[optB88-vdW] InGa4PSb4 (R3m): calculated VBM–CBM gap = 0.0 eV
[r2SCAN] body-centered tetragonal zinc(II) oxide, +2.4% uniaxial strain along [001], other dimensions held: mean nearest-neighbour distance = 1.963 Å, minimum first-shell distance around Zn = 1.963 Å, distance from Zn to its farthest first-shell neighbor = 2.029 Å
[PBEsol] tantalum tungsten nitride TaW2N3 (P31m, No. 157): N(E) within ~0.4 eV of EF = 0.592 states/eV per atom
[HSE06] V-Al-Zn compound V2Al3Zn3 (C222, No. 21) (remark: doubtful): K0 = 106 GPa
[vdW-DF-cx] Ir-Zn compound Ir3Zn (Pmmm, No. 47): atomic volume = 14 Å3/atom
[PET-OMAD-S (machine-learned potential)] ordered Mg0.2Cd0.8Te (I-4m2, No. 119): atomic volume = 34 Å3/atom
[HSE06] potassium lutetium selenide KLuSe2 (P-3m1, No. 164), +2% biaxial strain in the (10-10) plane: calculated VBM–CBM gap = 2.9 eV
[MGGAC] LiLaNI (R3m, No. 160): harmonic mean of the directional hole effective masses = 1.161 m0
[PBEsol] Mo-Ta-W compound MoTaW4 (Cmmm, No. 65): K0 = 297 GPa
[PET-OMat-S (machine-learned potential)] BaP3 (C2/m), +2% biaxial strain in the (100) plane: atomic volume = 26 Å3/atom
[r2SCAN-L] ferruccite (sodium fluoborate), at 1.5 GPa: atomic volume = 11 Å3/atom [experimental value: NaBF4 (Cmcm) at ambient pressure: volume = 12.11 Å³/atom (diffraction)]
[HSE06] calcia: calculated VBM–CBM gap = 5.3 eV [experimental value: band gap = 7.03 eV]
[HSE06] ordered TiPdGe0.5Si0.5 (R3m, No. 160): calculated smallest direct gap = 1.646 eV
[LDA] Ag2ZnGeSe2Te2 (C2, No. 5) (remark: without LO-TO splitting): ω_max(Γ) = 248 cm^-1
[PBEsol] rubidium sodium gallium iodide Rb2NaGaI4 (P2/m, No. 10) (remark: without LO-TO splitting): ω_max(Γ) = 126 cm^-1
[LDA] ordered Hf0.5Ti0.5Se1.5S0.5 (C2, No. 5) (remark: doubtful: it includes the strain energy of another functional's geometry): E_form = -1.4 eV atom⁻¹